Calculated properties

Boltzmann equation in PET-OMat, on a structure that the potential relaxed and DFT didn't predicts that ZnGa2O4 [Fd-3m, cubic] (temperature: 300) has an average κL at room temperature (MLIP, BTE) of 18.44 W m-1 K-1, a BTE-calculated κ_latt in the direction of easiest heat flow at room temperature (ML interatomic potential) of 18.44 W m-1 K-1, a lowest directional lattice thermal conductivity at room temperature from the Boltzmann transport equation with a machine-learning interatomic potential of 18.44 W m-1 K-1, a highest-to-lowest directional ratio of lattice thermal conductivity κl at room temperature obtained by solving the BTE with a machine learning potential (MLP) of 1.00, a Tr(κL)/3 of the isotope-pure crystal at room temperature from the phonon Boltzmann equation with an ML interatomic potential of 18.69 W m-1 K-1 and a mean relative phonon linewidth at room temperature (BTE, machine-learning potential) of 1.70 %. Experimentally, ZnGa2O4 (Fd-3m) has a thermal conductivity of 22.13 W/(m K) (spinel, single crystal, 298 K).
r²SCAN gives CuBe2GaS4 [I-4, tetragonal] (temperature: 300) a maximum directional lattice thermal conductivity at room temperature from the Boltzmann transport equation with r2SCAN of 16.23 W m-1 K-1, an isotropic average of the lattice thermal conductivity tensor at room temperature without isotopic disorder (phonon Boltzmann equation, r2SCAN meta-GGA) of 16.41 W m-1 K-1, a relative weight of four-phonon processes in the scattering of heat-conducting phonons at room temperature (r2SCAN Boltzmann transport) of 9.0 %, a thermal-conductivity-weighted median phonon mean free path at room temperature from r2SCAN BTE calculations of 268.2 nm, a BTE-calculated LTC along the a axis at room temperature using r2SCAN of 16.23 W m-1 K-1 and a κph(300 K) parallel to b from the Peierls–Boltzmann equation at the r²SCAN level of 16.23 W m-1 K-1.
r2SCAN+U gives the (11-22) NaNiIO6 surface [P312, trigonal] (no spin) a surface energy per unit area of 0.74 J m-2.
r2SCAN+rVV10 predicts that beta-GaSe [P63/mmc, hexagonal] has a ρ_calc of 5.01 g/cm^3, an energy above the convex hull of competing phases of -91 meV/atom and a crystal binding energy relative to isolated atoms of 3.53 eV/atom. Experimentally, it has a density of 5.03 g/cm³ (hexagonal).
r²SCAN predicts that Sc2RhIn [Fm-3m, cubic] has a bulk modulus of 107 GPa.
r²SCAN gives LaHf2Ir2 [I4/mmm] a magnetic moment per atom of 0.00 μB per atom.
r²SCAN gives Al2SbP [I-42d] a bulk modulus of 71 GPa.
r2SCAN+rVV10 gives PaP2 [P4/nmm] a magnetic moment per atom of 0.00 μB per atom.
r²SCAN predicts that the (103) surface of Ag4Zn3 [I4/mmm] has a WF of 4.22 eV.
Boltzmann equation in r2SCAN gives AgZn2GaSe4 [I-42m] a relative coherence contribution to the lattice thermal conductivity at room temperature (BTE, r2SCAN) of 4.00 %, a highest-to-lowest directional ratio of lattice thermal conductivity κl at room temperature obtained by solving the BTE with r2SCAN force constants of 1.07, a κ_lat along the lowest-conductivity axis (T = 300 K, BTE, r²SCAN) of 3.00 W m-1 K-1, a mean fractional phonon linewidth at room temperature from r²SCAN Boltzmann transport calculations of 2.10 %, a Tr(κL)/3 at room temperature from DFT (r2SCAN) and the Boltzmann transport equation of 3.13 W m-1 K-1 and an average lattice thermal conductivity at room temperature for a grain size of 20 nm (r2SCAN) of 1.17 W m-1 K-1.
r²SCAN predicts that Tb3ReB7 [Cmcm, orthorhombic] has a r2SCAN superconducting gap anisotropy on the Fermi surface of 70 %, a ξ0 (clean limit, r2SCAN) of 68 nm, a λL (clean limit, r2SCAN) of 137 nm, a r2SCAN-calculated λ × mean-squared phonon energy of 926 meV² and a r2SCAN logarithmically averaged phonon energy ħω_log of 28.4 meV.
HSE06 predicts that Y3Mg2CrS8 [R-3m, rhombohedral] has an ω_max(Γ) in HSE06 without LO-TO splitting of 371 cm^-1, a HSE06 integrated intensity of the strongest infrared band of 2904 km/mol per formula unit, a volume-normalized sum of all IR mode intensities calculated with HSE06 of 20.47 km/mol per Å³, a fraction of the total IR intensity in the strongest line (HSE06) of 44 % and a position of the strongest IR peak (HSE06) of 226 cm^-1.
r2SCAN+rVV10 predicts that the (110) Tl2HgSnS4 surface [I-42m, tetragonal] (remark: may be polar) has a surface energy per unit area of 0.72 J m-2.
r²SCAN predicts that the (110) surface of Ti4AgIn [P4/mmm] has a surface energy per unit area of 1.85 J m-2.
an independent-particle absorption spectrum (r2SCAN, shifted to HSE06's gap) gives BaGeS3 [P21/c, monoclinic] (gap: HSE06, wavelength: 589, thickness: 500) a calculated offset of the absorption edge above Eg of 0.20 eV, a RI at 589 nm of 2.30 and a refractive-index anisotropy at 589 nm of 0.145.
r²SCAN predicts that Nd2Co2SiC [Immm, orthorhombic] has a bulk modulus of 108 GPa.
r²SCAN gives CaPd [Cmcm, orthorhombic] an E_f of -0.67 eV/atom.
r²SCAN predicts that Zn5SeS4 [I-4m2, tetragonal] has a BTE-calculated LTC along the a axis at room temperature using r2SCAN of 19.74 W m-1 K-1, a κph(300 K) parallel to b from the Peierls–Boltzmann equation at the r²SCAN level of 19.74 W m-1 K-1, a κL,c(300 K) from DFT (r2SCAN) + phonon BTE of 14.87 W m-1 K-1, a thermal-conductivity-weighted median phonon mean free path at room temperature from r2SCAN BTE calculations of 234.3 nm, an isotropic average of the lattice thermal conductivity tensor at room temperature without isotopic disorder (phonon Boltzmann equation, r2SCAN meta-GGA) of 19.03 W m-1 K-1 and a relative weight of four-phonon processes in the scattering of heat-conducting phonons at room temperature (r2SCAN Boltzmann transport) of 14.7 %.
r2SCAN+rVV10 gives Al2CO [Pna21] a maximum zone-center phonon frequency without the nonanalytic correction of 862 cm^-1, an absolute Raman efficiency of the dominant line in the 700–1400 cm⁻¹ window of 14.8 10⁻⁹ per cm and steradian, a Raman area ratio A_peak/A_total (strongest peak within 700–1400 cm⁻¹ over full spectrum) of 2 % and a combined scattering efficiency of all Raman peaks from 700 to 1400 cm⁻¹ (longitudinal optical phonons omitted) of 64.4 10⁻⁹ per cm and steradian.
r²SCAN gives BaGa12O19 [P63mc] an atomic volume of 10.5 Å^3/atom.
r²SCAN gives C40 TaGe2 a magnetic moment per atom of 0.00 μB per atom.
r²SCAN gives CsAg3Te3 [Pm-3n] an atomic volume of 33.9 Å^3/atom.
G0W0 from r2SCAN gives Ni3RhGa4 [R3, rhombohedral] a hot-electron lifetime at 2 eV (G0W0) of 8.8 fs, a G0W0 electron inelastic scattering length at 2 eV of 4.0 nm, a G0W0 electron inelastic scattering length at 5 eV of 2.3 nm, a G0W0 hole lifetime at 2 eV of 2.9 fs and a G0W0 hole inelastic mean free path at 2 eV of 0.3 nm.
r²SCAN predicts that hexagonal ZrO [P-62m] has an atomic volume of 12.9 Å^3/atom. Experiment gives ZrO (Fm-3m) a volume of 12.33 Å³/atom (diffraction).